[MS2] CaSn3 (Pm-3m) (remark: doubtful): density of states within about 0.2 eV of the Fermi level = 0.376 states/eV per atom, mean Fermi velocity = 5.288 10⁵ m/s
[LDA] Ti₃SSe₃Te₂ (No. 156) (remark: doubtful: it includes the strain energy of another functional's geometry): formation energy = -1.05 eV per atom
[r²SCAN+D3(BJ)] C₂Cl₄N₃P (No. 63), -1.5% biaxial strain in the (010) plane: computed smallest direct gap = 3.974 eV
[r²SCAN+SOC] KZrCl₃ (No. 194) (remark: doubtful): density of states within about 0.2 eV of the Fermi level = 0.396 states/eV per atom
[SevenNet-l3i5+D3(BJ) (machine-learned potential)] CO₂ (carbon dioxide) (No. 205), at 1 GPa: lowest optical phonon at the zone centre (negative if imaginary) = 65.88 cm⁻¹
[PET-OMAD-S (machine-learned potential)] Pb₇STe₆ (No. 166): formation energy = -0.39 eV per atom
[r²SCAN] LaAg2GeSb (P4/nmm): density = 7.822 g/cm³, mean distance to the nearest neighbour = 2.841 Å, lattice constant a = 4.520 Å, lattice constant c = 11.41 Å, mean distance from the Ag site to its first shell of neighbours = 2.719 Å
[r²SCAN] KGaBr6 (P1), -1% uniaxial strain along [001] (remark: doubtful: the k-points may have missed a band edge, or a crossing of bands): mean electron effective mass = 2.35 electron masses
[PET-OMat-S (machine-learned potential)] Mn₃Co₄Si (No. 139): bulk modulus = 212 GPa
[HSE06] InHOSe (No. 11): mean electron effective mass = 0.21 electron masses
[r²SCAN] Hf₃GeO (No. 63), +2.4% uniaxial strain along [100]: volume = 16.1 Å³ per atom
[mBEEF] AuIn2AsS2 (I-4m2): volume = 25.6 Å³ per atom
[MS1] NbSn₂PtTe₇Se (No. 6): density of states within about 0.4 eV of the Fermi level = 0.514 states/eV per atom
[WC] Cu3Au-type TiIr₃, at 6 GPa: density of states within about 0.2 eV of the Fermi level = 0.669 states/eV per atom, mean Fermi velocity = 4.937 10⁵ m/s
[LDA] Rh2CoSi (I4/mmm): lowest optical phonon at the zone centre (negative if imaginary) = 108.7 cm⁻¹
[r²SCAN] SiSeO (No. 144): density = 3.498 g/cm³, mean distance to the nearest neighbour = 1.837 Å, lattice constant a = 5.741 Å, lattice constant c = 6.140 Å, mean distance from the Si site to its 2 nearest neighbours = 1.637 Å
[HSE06] Ba₂ZnBi₂ (No. 72), -2.4% uniaxial strain along [010]: longest distance from Ba to its first shell of neighbours = 3.739 Å, mean transverse strain = 0.511 %
[vdW-DF2] BiAt₃ (No. 148): elastic constant C33 = 14.67 GPa, elastic constant C44 = 4.12 GPa, Poisson's ratio (Hill average) = 0.285
[LDA] Mg3PtAu2 (P4/mmm): density of states within about 0.2 eV of the Fermi level = 0.316 states/eV per atom, shear modulus (Hill average) = 44.55 GPa, Young's modulus (Hill average) = 118.6 GPa, elastic constant C11 = 141.9 GPa, elastic constant C12 = 106.0 GPa, elastic constant C13 = 104.2 GPa
[PET-MAD-S 1.6 (machine-learned potential)] ZrIr6Al (P4/mmm), +2% uniaxial strain along [001]: energy relative to the unstrained cell = 4.176 meV/atom, uniaxial stress, positive in tension = 4.611 GPa
[r²SCAN] V10Ru (C2/m): density of states within about 0.4 eV of the Fermi level = 1.242 states/eV per atom
[PBEsol] Ag2VPO6 (C2/m), +2% biaxial strain in the (100) plane: hole mass (harmonic mean over directions) = 2.473 m_e, energy relative to the unstrained cell = 5.316 meV/atom, mean in-plane stress, positive in tension = 3.709 GPa
[PBEsol] BaPbRhGe₂ (No. 107) (remark: without LO-TO splitting): highest zone-center phonon frequency = 219 cm⁻¹
[Hartree-Fock] Sb2SO6 (Ccce): onset of strong absorption (10 per μm) = 10.35 eV, reflectance at 589 nm = 7.960 %, refractive index at 589 nm = 1.786, extinction coefficient at 589 nm = 0.000, refractive index at 193 nm = 1.914, extinction coefficient at 193 nm = 0.000
[r²SCAN] FePd₉Zn₂ (No. 123): net magnetic moment = 0.41 μB per atom
[r²SCAN] BaTiS₄ (No. 15), +2% biaxial strain in the (100) plane: lattice constant a = 6.935 Å, lattice constant b = 17.15 Å, lattice constant c = 5.813 Å, density = 3.027 g/cm³, mean distance to the nearest neighbour = 2.332 Å, shortest distance from S to its first shell of neighbours = 2.071 Å
[PBEsol] rock salt gallium telluride, at 6 GPa: volume = 22.4 Å³ per atom [measured: GaTe (C2/m) at ambient pressure: volume 29.94 Å³/atom (diffraction)]
[LDA] C4H12F4O2S2Sn2 (P-1), at 4.5 GPa: computed smallest direct gap = 3.722 eV
[GW (G₀W₀@r²SCAN)] B4 magnesium sulfide: computed band gap = 5.49 eV
[HSE06] D019 trititanium aluminide, -0.5% biaxial strain in the (11-20) plane: energy relative to the unstrained cell = 0.586 meV/atom, mean in-plane stress, positive in tension = -1.110 GPa
[HSE06+D3] C₆Al₂Cl₁₀N₂S₄ (No. 2), at 1 GPa: volume = 21.1 Å³ per atom [measured: C6Al2Cl10N2S4 (P-1) at ambient pressure: volume 22.63 Å³/atom (293 K, diffraction)]
[MVS] CrPd9Ag2 (P4/mmm), spins alternating (001) planes: density of states within about 0.4 eV of the Fermi level = 1.102 states/eV per atom, largest spin moment on one atom = 3.528 μB